Simulation summary

magnesium cadmium zinc oxide (MgCdZn$_2$O$_4$) [Amm2, no. 38]; DFT (r2SCAN); atomic volume: 13.5 Å³/atom
indium aluminum sulfide (InAlS$_2$), 2D form; DFT-PBE (remark: doubtful); CBM depth below vacuum: 4.63 eV
PtSeTe [P3m1, no. 156], (11$\bar{2}$0) surface plane, 9.8 Å film; DFT-PBEsol; DOS within ~0.2 eV of E$_F$: 0.313 states/eV per atom
MnSiSb$_2$ [P3m1, no. 156], (11$\bar{2}$0) surface plane, 5.9 Å film; DFT (LDA); calculated VBM–CBM gap: 0.00 eV
ZrSn2 [Fddd], (010) surface, 7.3 Å film; DFT (r2SCAN); work function: 4.41 eV
copper chromium oxide (CuCrO$_2$) [C2/m, no. 12], neutral Cr-on-Cu antisite defect, 32-atom cell; LAK; total magnetic moment per cell: 5 Bohr magnetons; largest on-site spin moment: 3.963 Bohr magnetons
K2NaAlF6 [Fm-3m], neutral F vacancy, 40-atom cell; DFT (LDA); calculated largest E$_g$ near the Fermi energy: 5.233 eV; calculated energy separation between the highest filled and lowest empty states: 0.702 eV
Ge$_3$N$_4$ [I$\bar{4}$3d, no. 220], Bi-on-Ge substitution, 16.7% Bi; DFT-PBEsol (remark: doubtful); total magnetic moment per cell: 0.342 Bohr magnetons; largest on-site spin moment: 0.050 Bohr magnetons
SrZrNi4P4 [C2/m], neutral Ni-on-P antisite (site 1 of 2), 30-atom cell, from the pure elements; DFT (r2SCAN); E$_{form}$: 1.60 eV
InGa3P3As [P1]; DFT (r2SCAN); lattice parameter along the a axis: 3.964 Å; unit-cell edge length b: 6.881 Å; lattice parameter c: 6.886 Å; theoretical density: 4.609 g cm⁻³; avg. NN distance r$_{NN}$: 2.388 Å; mean As–neighbor distance (4 nearest neighbors): 2.463 Å
lead cadmium telluride (PbCdTe$_2$) [R$\bar{3}$m, no. 166]; DFT (r2SCAN) (remark: doubtful); DOS within ~0.4 eV of E$_F$: 0.092 states/eV per atom
Pb2CdS2Se [P3m1], Ga substituting for Cd, 1 in 4; SevenNet-0 (machine-learned potential); substitution energy: 0.34 eV
1T-TiTe$_2$ [P$\bar{3}$m1, no. 164], 2D form, 2 layers; DFT (LDA); work function: 5.07 eV; vs experiment: TiTe2 (1T-CdI2 type, P-3m1): work function = 5.5 eV ((001) face, very-low-energy electron diffraction)
SnGeSeTe [R3m, no. 160]; r2SCAN+rVV10 (remark: doubtful: it includes the strain energy of another functional's geometry); heat of formation: -0.23 eV atom⁻¹
TaVC2 [P4/mmm], (110) surface, 4.3 Å film; DFT-PBEsol; DOS within ~0.2 eV of E$_F$: 0.485 states/eV per atom
ZnCd$_3$ intermetallic [Immm, no. 71]; MACE-MPA-0 (machine-learned potential) (remark: doubtful: the cell and its end members may not have kept one structure); enthalpy of mixing ΔH$_{mix}$ with respect to pure P63/mmc zinc and P63/mmc cadmium: 33.02 meV/atom
epsilon-In$_2$S$_3$, (0001) surface plane, 11.7 Å film; HSE06@PBE; calculated VBM–CBM gap: 1.69 eV; vs experiment: bulk In2S3 (I41/amd): band gap = 2.12 eV (powder, optical characterisation)
MnP-type NiGe, (001) surface plane, 11.5 Å film; DFT-PBEsol; surface energy: 1.69 J m⁻²
niobium nickel silicide (NbNiSi) [F$\bar{4}$3m, no. 216], (110) surface plane, 9.9 Å film; optB88-vdW (remark: doubtful: it includes the strain energy of another functional's geometry); surface energy: 1.93 J m⁻²
GaAl$_4$As$_2$P$_3$ [P1, no. 1]; DFT-PBEsol; heat of formation: -0.48 eV atom⁻¹
lanthanum silver copper silicide (La$_2$AgCuSi$_2$) [P$\bar{6}$m2, no. 187], Cd-on-Ag substitution, 1 in 4; PBE+D3; DOS within ~0.4 eV of E$_F$: 0.668 states/eV per atom
B$_3$N$_2$P [Cm, no. 8], Ge-on-B substitution (site 4 of 6), 1 in 18; PBE+D3; calculated largest E$_g$ near the Fermi energy: 0.567 eV; calculated energy separation between the highest filled and lowest empty states: 0.000 eV
AgBiSCl$_2$ [Cmcm, no. 63]; DFT (LDA) (remark: doubtful: it includes the strain energy of another functional's geometry); heat of formation: -0.75 eV atom⁻¹
MnP-type PtSi, (100) surface plane, 8.4 Å film; revPBE; work function: 4.93 eV; vs experiment: PtSi (Pnma): work function = 4.97 eV
indium gallium aluminum arsenide (InGaAlAs$_3$) [Imm2, no. 44], neutral interstitial Li, 30-atom cell, from the pure elements; WC (remark: doubtful: it includes the strain energy of another functional's geometry); E$_{form}$: 0.22 eV
ilmenite ZnSnO$_3$; rigid-ion Morse (force field); bulk modulus B$_0$: 149 GPa
MoSSe, 2D form; GFN1-xTB (tight binding); calculated VBM–CBM gap: 1.23 eV
PtIrPd$_2$Ge$_2$Si$_2$ [Pm, no. 6]; MACE-MPA-0 (machine-learned potential); polycrystalline transverse sound velocity: 2.330 km/s; θ$_D$ from the mean sound velocity: 311.2 K
niobium phosphide (NbP) [I4$_1$md, no. 109], (110) surface plane, 7.0 Å film; MACE-MPA-0 (machine-learned potential); surface energy: 1.86 J m⁻²
lead tin oxide (Pb$_5$SnO$_6$) [Pm, no. 6], 2D form, 1 layer; DFT (LDA); CBM effective mass: 0.46 m_0
indium gallium aluminum nitride (In$_2$GaAlN$_4$) [P2$_1$, no. 4], Zn-on-Ga substitution, 1 in 4; DFT (LDA) (remark: doubtful: it includes the strain energy of another functional's geometry); substitution energy: 2.39 eV
Si7Ge [R3]; SevenNet-l3i5 (machine-learned potential); atomic volume: 18.9 Å³/atom